Computed values

MnFe6Ni7 (P4/mmm), Au substituting for Ni (site 2 of 4), 7.14% Au by DFT-PBEsol -> lattice parameter a 2.480 Å, c lattice constant 25.02 Å, average bond length at the dopant site (12 nearest neighbors) 2.585 Å, ΔV/V (per-atom volumes) 2.862 %
Y3PtPd2In3 (P-62m) by DFT-r2SCAN -> lattice parameter a 7.653 Å, c lattice constant 3.868 Å, crystal density 8.625 g/cm³, average nearest-neighbor distance 2.882 Å, minimum distance between any two atoms 2.779 Å
Ag2HgSnSe4 (Pmn21) by DFT-r2SCAN -> lattice parameter a 8.476 Å, cell length b 7.497 Å, c lattice constant 7.102 Å, crystal density 6.262 g/cm³, average nearest-neighbor distance 2.589 Å, average bond length from Se to its 4 closest atoms 2.641 Å; vs experiment: a = 8.461, b = 7.34, c = 6.99 Å (diffraction, on the paper's own axes), density 6.523 g/cm³ (orthorhombic, calculated from X-ray data)
InLa2Pt2 (P4/mbm) by DFT-r2SCAN -> lattice parameter a 7.959 Å, c lattice constant 3.912 Å, crystal density 10.49 g/cm³, average nearest-neighbor distance 2.980 Å, minimum distance between any two atoms 2.946 Å
Hf5In3 (P63/mcm) by DFT-r2SCAN -> lattice parameter a 8.406 Å, c lattice constant 5.776 Å
Fe3CoPtNi3 (P4mm) by DFT-PBEsol -> lattice parameter a 3.543 Å, c lattice constant 7.255 Å
RhPt5In2 (Pbam), Co substituting for Rh, 1 in 4 by DFT-r2SCAN -> lattice parameter a 5.662 Å, cell length b 11.35 Å, c lattice constant 3.979 Å, average bond length at the dopant site (12 nearest neighbors) 2.797 Å, ΔV/V (per-atom volumes) -0.147 %
Co4Ni3Pt (R3m), substitutional manganese impurity at the cobalt site (Mn(Co)) (site 2 of 4), 25% Mn substitution by DFT-r2SCAN -> lattice parameter a 2.591 Å, c lattice constant 48.87 Å, average bond length at the dopant site (12 nearest neighbors) 2.562 Å, ΔV/V (per-atom volumes) 3.280 %
Fe3Ru3V2 (R3m), substitutional tungsten impurity at the vanadium site (W(V)) (14-fold site), site fraction 1/8 by DFT-PBEsol -> lattice parameter a 4.147 Å, c lattice constant 20.35 Å, average bond length at the dopant site (14 nearest neighbors) 2.714 Å, ΔV/V (per-atom volumes) 0.848 %
Pd5Se2 (P-1), substitutional iodine impurity at the selenium site (I(Se)), site fraction 1/8 by DFT-r2SCAN -> lattice parameter a 5.581 Å, cell length b 6.131 Å, c lattice constant 7.520 Å, average bond length at the dopant site (7 nearest neighbors) 2.703 Å, ΔV/V (per-atom volumes) 2.128 %
CaIrO3-type GeMgO3, substitutional phosphorus impurity at the oxygen site (P(O)) (4-fold site), site fraction 1/18 by DFT-HSE06 -> lattice parameter a 2.816 Å, cell length b 9.771 Å, c lattice constant 7.299 Å, average bond length at the dopant site (4 nearest neighbors) 2.341 Å, ΔV/V (per-atom volumes) 10.20 %
Ca8Sb5P (I-4) by DFT-r2SCAN -> lattice parameter a 9.329 Å, c lattice constant 9.447 Å
β-CNb2, substitutional lanthanum impurity at the niobium site (La(Nb)), 16.7% La substitution by DFT-r2SCAN -> lattice parameter a 5.570 Å, c lattice constant 5.187 Å, average bond length at the dopant site (3 nearest neighbors) 2.577 Å, ΔV/V (per-atom volumes) 10.44 %
HfN4Ti2Zr (R-3m), substitutional oxygen impurity at the nitrogen site (O(N)) (next to 3 Hf and 3 Ti), 25% O substitution by DFT-r2SCAN -> lattice parameter a 3.130 Å, average bond length at the dopant site (6 nearest neighbors) 2.289 Å, ΔV/V (per-atom volumes) 0.864 %
RuPt2 (I4/mmm) by DFT-r2SCAN -> lattice parameter a 2.736 Å, c lattice constant 11.77 Å, crystal density 18.51 g/cm³, average nearest-neighbor distance 2.699 Å, minimum distance between any two atoms 2.699 Å
Ga3In3S2Te4 (Cm), substitutional phosphorus impurity at the sulfur site (P(S)) (site 1 of 2), site fraction 1/6 by r2SCAN+D3(BJ) -> lattice parameter a 18.62 Å, cell length b 4.020 Å, c lattice constant 10.11 Å, average bond length at the dopant site (3 nearest neighbors) 2.461 Å, ΔV/V (per-atom volumes) -1.830 %
N4Si2Sn (Pm) by DFT-r2SCAN -> lattice parameter a 7.895 Å, cell length b 3.065 Å, c lattice constant 7.986 Å
Cu3NiTe4 (P-43m) by DFT-r2SCAN -> lattice parameter a 5.772 Å
GaInSeTe (P63mc), substitutional lead impurity at the indium site (Pb(In)), site fraction 1/8 by r2SCAN+D3(BJ) -> lattice parameter a 4.064 Å, c lattice constant 17.07 Å, average bond length at the dopant site (4 nearest neighbors) 2.813 Å, ΔV/V (per-atom volumes) 0.915 %
GeSn (P-6m2) by DFT-r2SCAN -> lattice parameter a 4.323 Å, c lattice constant 21.39 Å
As4GaIn3 (Cm), substitutional aluminum impurity at the gallium site (Al(Ga)) (site 1 of 2), site fraction 1/6 by DFT-r2SCAN -> lattice parameter a 7.349 Å, cell length b 4.243 Å, c lattice constant 27.87 Å, average bond length at the dopant site (4 nearest neighbors) 2.527 Å, ΔV/V (per-atom volumes) -0.060 %
CuMnSeTe (Cm) by DFT-PBEsol -> lattice parameter a 6.965 Å, cell length b 4.073 Å, c lattice constant 7.035 Å
Ca6Mg2N (Fm-3m) by DFT-r2SCAN -> lattice parameter a 10.32 Å
In2SeTe, free-standing 2D crystal by DFT-r2SCAN -> lattice parameter a 4.190 Å, z_max − z_min of the atomic positions 5.427 Å
YNb3Fe8 (P3m1) by DFT-r2SCAN -> lattice parameter a 4.964 Å, c lattice constant 8.127 Å
CN4NbW4 (P3m1), substitutional oxygen impurity at the nitrogen site (O(N)) (site 2 of 4), site fraction 1/16 by DFT-r2SCAN -> lattice parameter a 2.896 Å, c lattice constant 14.46 Å, average bond length at the dopant site (6 nearest neighbors) 2.338 Å, ΔV/V (per-atom volumes) 1.071 %
C4Ta3Ti, (11-20) thin film, approximately 8 Å thick, {110} in cubic notation by DFT-PBEsol -> lattice parameter a 5.402 Å, cell length b 10.32 Å, average nearest-neighbor distance 2.117 Å, z_max − z_min of the atomic positions 6.299 Å
La9Co2Sn3 (P-3m1) by DFT-r2SCAN -> lattice parameter a 7.383 Å, c lattice constant 9.052 Å
Ni6Sn7Bi (Pm), Ga substituting for Sn (site 5 of 7), 1 in 14 by DFT-r2SCAN -> lattice parameter a 5.219 Å, cell length b 4.059 Å, c lattice constant 11.99 Å, average bond length at the dopant site (5 nearest neighbors) 2.555 Å, ΔV/V (per-atom volumes) -1.293 %
Mg3Ag4Al (I4/mmm), Cd substituting for Mg (14-fold site), 1 in 15 by DFT-r2SCAN -> lattice parameter a 4.610 Å, c lattice constant 13.13 Å, average bond length at the dopant site (14 nearest neighbors) 3.054 Å, ΔV/V (per-atom volumes) 0.187 %
AlCu3 (C2/m) by DFT-r2SCAN -> lattice parameter a 5.104 Å, cell length b 7.414 Å, c lattice constant 3.523 Å, crystal density 7.490 g/cm³, average nearest-neighbor distance 2.552 Å, average bond length from Al to its 12 closest atoms 2.575 Å
Al3CuIrNi (P4mm) by DFT-r2SCAN -> lattice parameter a 2.948 Å, c lattice constant 8.756 Å, crystal density 8.626 g/cm³, average nearest-neighbor distance 2.528 Å, average bond length from Al to its 8 closest atoms 2.545 Å